{"formula": "Mo-Ru-Al compound Mo₃Ru₃Al₅", "sg": "Cm", "case": "(001)-plane biaxial strain: +2.4%", "xc": "GGA-PBEsol", "near-Fermi-level density of states (DOS, window half-width ≈ 0.4 eV) [states/eV per atom]": 0.748, "E(ε) − E(0) [meV per atom]": 9.814, "mean biaxial stress (tension positive) [GPa]": 4.075}
{"formula": "ordered Hf₀.₂₅Ti₀.₇₅Si", "sg": "P2₁/m", "xc": "r2SCAN meta-GGA", "near-Fermi-level density of states (DOS, window half-width ≈ 0.4 eV) [states/eV per atom]": 0.353}
{"formula": "HfNb2N3", "sg": "C2/m", "case": "on the lattice of TaNb2N3", "xc": "r2SCAN meta-GGA", "near-Fermi-level density of states (DOS, window half-width ≈ 0.4 eV) [states/eV per atom]": 0.306}
{"formula": "B₇N₈Sb", "sg": "Amm2", "xc": "GFN1-xTB (tight binding)", "near-Fermi-level density of states (DOS, window half-width ≈ 0.4 eV) [states/eV per atom]": 0.229}
{"formula": "lanthanum chromium antimonide (LaCrSb₃)", "sg": "Pbcm", "observed": "ordered moment = 1.91 μB (single crystal, for Cr, 10 K, neutron diffraction)", "xc": "GGA-PBE", "near-Fermi-level density of states (DOS, window half-width ≈ 0.4 eV) [states/eV per atom]": 0.550, "spin polarization near the Fermi level [%]": 17.69, "maximum site-projected spin moment [μB]": 2.530}
{"formula": "C14 Laves phase CaLi₂", "case": "fixed CaMg₂ cell", "xc": "GGA-PBEsol", "near-Fermi-level density of states (DOS, window half-width ≈ 0.4 eV) [states/eV per atom]": 0.715, "Voigt–Reuss–Hill shear modulus [GPa]": 8.17, "E_VRH [GPa]": 20.79, "single-crystal elastic constant C11 [GPa]": 27.00, "single-crystal elastic constant C12 [GPa]": 9.80, "single-crystal elastic constant C13 [GPa]": 8.38}
{"formula": "NiAg9Al2", "sg": "P-3m1", "case": "at 2.5 GPa", "xc": "DFT-LDA", "near-Fermi-level density of states (DOS, window half-width ≈ 0.4 eV) [states/eV per atom]": 0.397}
{"formula": "Ge₂PbSi", "sg": "P3m1", "case": "fixed SnSiGe₂ cell", "xc": "WC", "near-Fermi-level density of states (DOS, window half-width ≈ 0.4 eV) [states/eV per atom]": 0.144}
{"formula": "C₂Hf₃N₄Nb₃", "sg": "C2/m", "xc": "AM05", "near-Fermi-level density of states (DOS, window half-width ≈ 0.4 eV) [states/eV per atom]": 0.341}
{"formula": "palladium germanide (PdGe₂)", "sg": "Cmce", "xc": "DFT-LDA", "near-Fermi-level density of states (DOS, window half-width ≈ 0.4 eV) [states/eV per atom]": 0.348}
{"formula": "Co-Ag compound CoAg", "sg": "P6₃/mmc", "case": "AFM stacking of FM (0001) layers", "xc": "GGA-PBE", "near-Fermi-level density of states (DOS, window half-width ≈ 0.4 eV) [states/eV per atom]": 1.194, "maximum site-projected spin moment [μB]": 1.852, "total energy with respect to the ferromagnetically initialised solution [meV per Co atom]": 21.54}
{"formula": "ordered TiNiGe₀.₂₅Si₀.₇₅", "sg": "Pm", "case": "at a pressure of 16 GPa", "xc": "DFT-LDA", "near-Fermi-level density of states (DOS, window half-width ≈ 0.4 eV) [states/eV per atom]": 0.473}
{"formula": "omega-phase Ti", "xc": "r2SCAN meta-GGA", "near-Fermi-level density of states (DOS, window half-width ≈ 0.4 eV) [states/eV per atom]": 0.912}
{"formula": "ClNSb₄", "sg": "P3m1", "xc": "GGA-PBE", "near-Fermi-level density of states (DOS, window half-width ≈ 0.4 eV) [states/eV per atom]": 0.354}
{"formula": "molybdenum telluride (MoTe₂)", "sg": "Pa3̄", "case": "at a pressure of 1.5 GPa", "xc": "r2SCAN meta-GGA", "near-Fermi-level density of states (DOS, window half-width ≈ 0.4 eV) [states/eV per atom]": 0.292, "spin polarization near the Fermi level [%]": -85.82, "maximum site-projected spin moment [μB]": 2.033}
{"formula": "TaReS2Te2", "sg": "Imm2", "case": "+1.5% biaxial strain in the (010) plane", "xc": "GGA-PBEsol", "near-Fermi-level density of states (DOS, window half-width ≈ 0.4 eV) [states/eV per atom]": 0.488, "E(ε) − E(0) [meV per atom]": 3.345, "mean biaxial stress (tension positive) [GPa]": 1.553}
{"formula": "WMo5C6", "sg": "Amm2", "case": "-0.5% uniaxial strain along [001]", "xc": "GGA-PBEsol", "near-Fermi-level density of states (DOS, window half-width ≈ 0.4 eV) [states/eV per atom]": 0.212, "E(ε) − E(0) [meV per atom]": 0.454, "uniaxial stress (tension positive) [GPa]": -2.884}
{"formula": "ordered WGe₀.₂₅Si₁.₇₅", "sg": "Pm", "case": "(001)-plane biaxial strain: +0.8%", "xc": "GGA-PBE", "near-Fermi-level density of states (DOS, window half-width ≈ 0.4 eV) [states/eV per atom]": 0.160, "E(ε) − E(0) [meV per atom]": 2.764, "mean biaxial stress (tension positive) [GPa]": 4.043}
{"formula": "hafnium nickel silicide (Hf₃Ni₂Si₃)", "sg": "Cmcm", "case": "+3.6% biaxial strain in (100), no Poisson relaxation", "xc": "GGA-PBE", "near-Fermi-level density of states (DOS, window half-width ≈ 0.4 eV) [states/eV per atom]": 0.510}
{"formula": "B₅InN₅P", "sg": "P3m1", "xc": "rev-vdW-DF2", "near-Fermi-level density of states (DOS, window half-width ≈ 0.4 eV) [states/eV per atom]": 0.146}
{"formula": "lutetium barium copper oxide (LuBa₂Cu₃O₆)", "sg": "P4/mmm", "case": "(001)-plane biaxial strain: -1.6%", "xc": "GGA-PBEsol", "remark": "doubtful: the average over energy may be far from the value at the Fermi level itself, and can even change the other way", "near-Fermi-level density of states (DOS, window half-width ≈ 0.4 eV) [states/eV per atom]": 0.336}
{"formula": "niobium tungsten molybdenum selenide (NbW₂MoSe₈)", "sg": "Pmm2", "case": "+1.5% biaxial strain in (010), no Poisson relaxation", "xc": "GFN1-xTB (tight binding)", "remark": "doubtful: the average over energy may be far from the value at the Fermi level itself, and can even change the other way", "near-Fermi-level density of states (DOS, window half-width ≈ 0.4 eV) [states/eV per atom]": 0.311}
{"formula": "Ga2InB3As6", "sg": "P3m1", "case": "on the lattice of Ga2InB3P6", "xc": "DFT-LDA", "near-Fermi-level density of states (DOS, window half-width ≈ 0.4 eV) [states/eV per atom]": 0.404}
{"formula": "hafnium ruthenium titanium oxide (Hf₂RuTiO₈)", "sg": "C222", "xc": "r2SCAN meta-GGA", "near-Fermi-level density of states (DOS, window half-width ≈ 0.4 eV) [states/eV per atom]": 0.248, "spin polarization near the Fermi level [%]": -99.45, "maximum site-projected spin moment [μB]": 1.153}